Computed values

YRh2GaSi (space group P4/nmm) / PET-OMat-S (machine-learned potential) / mean atomic volume: 17.2 Å³/atom
Mg3RhAg2 (space group P4/mmm) / PET-MAD-S 1.6 (machine-learned potential) / mean atomic volume: 16.7 Å³/atom
LaSc<sub>2</sub>Ni (space group P4/mmm, tetragonal) / SevenNet-l3i5 (machine-learned potential) / mean atomic volume: 22.7 Å³/atom
Ca<sub>2</sub>CoO<sub>3</sub> (space group Immm, orthorhombic) / CHGNet 0.3.0 (machine-learned potential) / mean atomic volume: 12.9 Å³/atom [observed: Ca2CoO3 (Cm): volume 19.71 Å³/atom (diffraction)]
MgBeSnPbAs<sub>4</sub> (space group I-4, tetragonal) / PET-MAD-S 1.6 (machine-learned potential) / mean atomic volume: 25.5 Å³/atom
Zn2SnSiAs4 (space group P1) / PBEsol / mean atomic volume: 23.3 Å³/atom
Hf<sub>2</sub>N<sub>2</sub>O (space group P2<sub>1</sub>/m, monoclinic) / HSE06 / mean atomic volume: 12.5 Å³/atom
MgAl<sub>2</sub>SeS<sub>3</sub> (space group Cm, monoclinic) / PET-OMat-S+D3(BJ) (machine-learned potential) / mean atomic volume: 21.9 Å³/atom
CrNiRh2 (space group P4/mmm) / PET-OMat-S (machine-learned potential) / mean atomic volume: 12.9 Å³/atom
Ta<sub>4</sub>CdC<sub>2</sub>As (space group Amm2, orthorhombic) / r2SCAN / mean atomic volume: 15.0 Å³/atom
VCr2Rh5 (space group I4/mmm) / SevenNet-0 (machine-learned potential) / mean atomic volume: 13.7 Å³/atom
LuHOSe (space group P21/m) / HSE06 / mean atomic volume: 16.1 Å³/atom
CoNi<sub>3</sub> (space group C2/m, monoclinic) / EAM (force field) / mean atomic volume: 11.0 Å³/atom
Pd<sub>3</sub>Zn<sub>2</sub>O<sub>8</sub> (space group C2/m, monoclinic) / HSE06 / mean atomic volume: 11.2 Å³/atom
MnFe<sub>3</sub>Te<sub>4</sub> (space group P-43m, cubic) / PBEsol (remark: not the ground state) / mean atomic volume: 20.9 Å³/atom
ordered Cd<sub>0.6</sub>Zn<sub>0.4</sub>Te<sub>0.6</sub>Se<sub>0.4</sub> (space group Cm, monoclinic) / r²SCAN+D3(BJ)-ATM / mean atomic volume: 29.3 Å³/atom
La3In3Sc2O12 (space group R3) / PBEsol / mean atomic volume: 14.4 Å³/atom
CuIn2Se3Cl (space group Cm) / SevenNet-l3i5 (machine-learned potential) / mean atomic volume: 28.8 Å³/atom
SrAl<sub>2</sub>S<sub>4</sub> (space group I422, tetragonal) / LDA / mean atomic volume: 21.9 Å³/atom
Lu<sub>2</sub>TlF<sub>7</sub> (space group Cmmm, orthorhombic) / PET-MAD-S 1.6 (machine-learned potential) / mean atomic volume: 16.2 Å³/atom
Mg2InY3Zn3 (space group Amm2) / PET-OMAD-S (machine-learned potential) / mean atomic volume: 21.7 Å³/atom
Ra<sub>2</sub>CaSeO<sub>6</sub> (space group Fm-3m, cubic) / PBEsol / mean atomic volume: 14.2 Å³/atom
RbKN6 (space group I422) / PBEsol / mean atomic volume: 17.3 Å³/atom
InSbTe<sub>2</sub> (space group R-3m, rhombohedral) / PBEsol / mean atomic volume: 30.8 Å³/atom
SrIn<sub>2</sub>I<sub>4</sub> (space group C2/m, monoclinic) / SevenNet-0 (machine-learned potential) / mean atomic volume: 45.9 Å³/atom
ZnCoTe<sub>2</sub>O<sub>6</sub> (space group P2<sub>1</sub>/c, monoclinic) / N12 / mean atomic volume: 11.7 Å³/atom
Ca<sub>2</sub>PdO<sub>4</sub> (space group Fd-3m, cubic) / PBEsol / mean atomic volume: 14.0 Å³/atom
ordered ScTa<sub>0.5</sub>Nb<sub>0.5</sub>Ge (space group P-4m2, tetragonal) / MACE-MPA-0 (machine-learned potential) / mean atomic volume: 19.0 Å³/atom
InSbS (space group C2/m) / PET-OMat-S+D3(BJ) (machine-learned potential) / mean atomic volume: 28.1 Å³/atom
FeBi<sub>2</sub>F<sub>8</sub> (space group C2/m, monoclinic) / PBEsol / mean atomic volume: 14.4 Å³/atom
Ti<sub>2</sub>TaP (space group Cmcm, orthorhombic) / HSE06 / mean atomic volume: 15.3 Å³/atom
RaZnPF (space group P4/nmm) / PET-MAD-S 1.6 (machine-learned potential) / mean atomic volume: 22.4 Å³/atom